Computed values

formula & symmetry & case & method & remark & result & observed \\
\hline
ZrPd2O6 & P-31m & Ag substituting for Pd, 1 in 6 & r²SCAN & - & length of lattice vector a 5.121 Å; unit-cell parameter c 4.522 Å; average bond length at the dopant site (6 nearest neighbors) 2.075 Å; change in cell volume per atom 0.937 % & - \\
ZnPd$_5$Se & No. 123 & silver at the palladium position (AgPd) (12-fold site), 1/20 substitution & GGA-PBEsol & - & length of lattice vector a 3.943 Å; unit-cell parameter c 6.902 Å; average bond length at the dopant site (12 nearest neighbors) 2.766 Å; change in cell volume per atom 0.618 % & - \\
CrSbS3 & Pnma & Br substituting for S (next to 2 Cr and 1 Sb), 1 in 24 & r²SCAN & - & length of lattice vector a 9.049 Å; unit cell dimension b 3.607 Å; unit-cell parameter c 13.05 Å; average bond length at the dopant site (3 nearest neighbors) 2.802 Å; change in cell volume per atom 2.012 % & - \\
Ga$_2$V$_6$C & No. 139 & - & r²SCAN & - & length of lattice vector a 5.751 Å; unit-cell parameter c 6.923 Å; crystal density 6.629 g cm⁻³; nearest-neighbor distance averaged over all atoms 2.153 Å; min. internuclear distance 1.967 Å & - \\
Au$_2$Pd$_3$Sr & No. 191 & lanthanum at the strontium position (LaSr), 1/6 substitution & r²SCAN & - & length of lattice vector a 5.517 Å; unit-cell parameter c 4.468 Å; average bond length at the dopant site (18 nearest neighbors) 3.416 Å; change in cell volume per atom -0.159 % & - \\
TaHf$_5$C$_6$ & No. 12 & - & r²SCAN & - & length of lattice vector a 5.640 Å; unit cell dimension b 9.771 Å; unit-cell parameter c 5.641 Å; crystal density 12.98 g cm⁻³; nearest-neighbor distance averaged over all atoms 2.281 Å; angle between the a and c axes of the conventional cell 109.5 degrees & - \\
In$_9$Mg$_2$Sr & No. 123 & - & r²SCAN & - & length of lattice vector a 4.670 Å; unit-cell parameter c 14.02 Å & - \\
Nb2GaC MAX phase & P63/mmc & - & r²SCAN & - & length of lattice vector a 3.138 Å; unit-cell parameter c 13.55 Å; crystal density 7.690 g cm⁻³; nearest-neighbor distance averaged over all atoms 2.345 Å; min. internuclear distance 2.186 Å & a = 3.13, c = 13.56 Å, density = 7.73 g/cm³ \\
Cu$_3$Ag$_2$ & No. 69 & - & r²SCAN & - & length of lattice vector a 3.907 Å; unit cell dimension b 3.916 Å; unit-cell parameter c 18.12 Å; crystal density 9.737 g cm⁻³; nearest-neighbor distance averaged over all atoms 2.617 Å; average distance from Cu to its 12 nearest neighbors 2.680 Å & - \\
In$_2$CoSc$_3$ & No. 123 & - & GGA-PBEsol & - & length of lattice vector a 3.155 Å; unit-cell parameter c 11.66 Å; crystal density 6.061 g cm⁻³; nearest-neighbor distance averaged over all atoms 2.886 Å; average distance from Co to its 8 nearest neighbors 2.687 Å & - \\
ordered Si$_{0.5}$Ge$_{0.5}$ & No. 146 & aluminum at the germanium position (AlGe) (next to 2 Ge and 2 Si), 1/16 substitution & r²SCAN & - & length of lattice vector a 9.595 Å; unit-cell parameter c 5.887 Å; average bond length at the dopant site (4 nearest neighbors) 2.466 Å; change in cell volume per atom 0.013 % & - \\
antiperovskite SnBa$_3$O & - & - & r²SCAN & - & length of lattice vector a 5.464 Å; crystal density 5.565 g cm⁻³; nearest-neighbor distance averaged over all atoms 2.958 Å; average distance from Ba to its 2 nearest neighbors 2.732 Å & a = 5.448 Å (diffraction) \\
FeRuSi & No. 63 & cobalt at the iron position (CoFe), Co doping level: 8.33% & GGA-PBEsol & - & length of lattice vector a 3.794 Å; unit cell dimension b 8.150 Å; unit-cell parameter c 4.647 Å; average bond length at the dopant site (12 nearest neighbors) 2.554 Å; change in cell volume per atom -0.203 % & - \\
Cu$_3$AsS$_4$ & No. 121 & rhodium at the arsenic position (RhAs), 1/4 substitution & r²SCAN & - & length of lattice vector a 5.249 Å; unit-cell parameter c 10.44 Å; average bond length at the dopant site (4 nearest neighbors) 2.244 Å; change in cell volume per atom -0.731 % & - \\
CrMo$_2$VN$_4$ & No. 187 & - & r²SCAN & - & length of lattice vector a 2.766 Å; unit-cell parameter c 10.97 Å; crystal density 8.019 g cm⁻³; nearest-neighbor distance averaged over all atoms 2.068 Å; min. internuclear distance 2.021 Å & - \\
InAg$_4$Au & No. 2 & - & GGA-PBEsol & - & length of lattice vector a 4.182 Å; unit cell dimension b 5.035 Å; unit-cell parameter c 5.753 Å; crystal density 11.84 g cm⁻³; nearest-neighbor distance averaged over all atoms 2.855 Å; average distance from In to its 12 nearest neighbors 2.914 Å & - \\
Ti & Fm-3m & Ta substituting for Ti, 1 in 27 & r²SCAN & - & length of lattice vector a 4.116 Å; average bond length at the dopant site (12 nearest neighbors) 2.916 Å; change in cell volume per atom 0.192 % & - \\
Pd$_9$Ca$_3$B$_2$Ge & No. 164 & sulfur at the boron position (SB), 1/4 substitution & r²SCAN & - & length of lattice vector a 5.769 Å; unit-cell parameter c 9.191 Å; average bond length at the dopant site (6 nearest neighbors) 2.416 Å; change in cell volume per atom 3.829 % & - \\
Cu$_3$Ni$_2$Co$_2$ & No. 12 & - & GGA-PBEsol & - & length of lattice vector a 4.277 Å; unit cell dimension b 2.471 Å; unit-cell parameter c 14.34 Å; crystal density 9.375 g cm⁻³; nearest-neighbor distance averaged over all atoms 2.443 Å; average distance from Co to its 12 nearest neighbors 2.470 Å & - \\
L10 IrV & No. 123 & - & r²SCAN & - & length of lattice vector a 2.740 Å; unit-cell parameter c 3.636 Å; crystal density 14.79 g cm⁻³; nearest-neighbor distance averaged over all atoms 2.657 Å; min. internuclear distance 2.657 Å & a = 2.77, c = 3.651 Å (diffraction) \\
Bi$_2$FeO$_6$ & No. 136 & - & r²SCAN & - & length of lattice vector a 4.871 Å; unit-cell parameter c 9.887 Å & - \\
MnYCsBr$_6$ & No. 149 & potassium at the cesium position (KCs), 1/6 substitution & r²SCAN & - & length of lattice vector a 7.105 Å; unit-cell parameter c 8.067 Å; average bond length at the dopant site (6 nearest neighbors) 3.497 Å; change in cell volume per atom -1.684 % & - \\
NiFe$_3$Zr$_3$Ge$_2$ & No. 157 & - & r²SCAN & - & length of lattice vector a 6.725 Å; unit-cell parameter c 3.679 Å & - \\
Sr2ZnGeN & P-1 & - & r²SCAN & - & length of lattice vector a 3.804 Å; unit cell dimension b 7.164 Å; unit-cell parameter c 9.031 Å & - \\
CuTa2O6 & Imm2 & Co substituting for Cu, 1 in 4 & r²SCAN & - & length of lattice vector a 5.647 Å; unit cell dimension b 7.438 Å; unit-cell parameter c 5.170 Å; average bond length at the dopant site (5 nearest neighbors) 2.061 Å; change in cell volume per atom 0.002 % & - \\
AgGaTe2 & I-42d & Sc substituting for Ag, 1 in 8 & r²SCAN & - & length of lattice vector a 6.379 Å; unit-cell parameter c 12.32 Å; average bond length at the dopant site (4 nearest neighbors) 2.806 Å; change in cell volume per atom 2.205 % & - \\
Y4Rh & I-42d & Co substituting for Rh, 1 in 6 & GGA-PBEsol & - & length of lattice vector a 8.435 Å; unit-cell parameter c 7.957 Å; average bond length at the dopant site (4 nearest neighbors) 2.559 Å; change in cell volume per atom -0.734 % & - \\
CaYAgIn & F-43m & - & r²SCAN & - & length of lattice vector a 7.447 Å & - \\
Ba3SiO5 & I4/mcm & Ti substituting for Ba (8-fold site), 1 in 12 & r²SCAN & - & length of lattice vector a 7.205 Å; unit-cell parameter c 11.45 Å; average bond length at the dopant site (8 nearest neighbors) 2.709 Å; change in cell volume per atom -1.039 % & - \\
iron trigallide & No. 136 & hafnium at the gallium position (HfGa) (2-fold site), 1/24 substitution & r²SCAN & doubtful & length of lattice vector a 6.302 Å; unit-cell parameter c 6.316 Å; average bond length at the dopant site (2 nearest neighbors) 2.545 Å; change in cell volume per atom 0.924 % & - \\
VHfSi$_2$O$_7$ & No. 5 & - & r²SCAN & - & length of lattice vector a 6.534 Å; unit cell dimension b 8.485 Å; unit-cell parameter c 4.715 Å & - \\
In$_2$La$_6$CO & No. 225 & nitrogen at the carbon position (NC), 1/4 substitution & r²SCAN & - & length of lattice vector a 10.31 Å; average bond length at the dopant site (6 nearest neighbors) 2.547 Å; change in cell volume per atom -0.824 % & - \\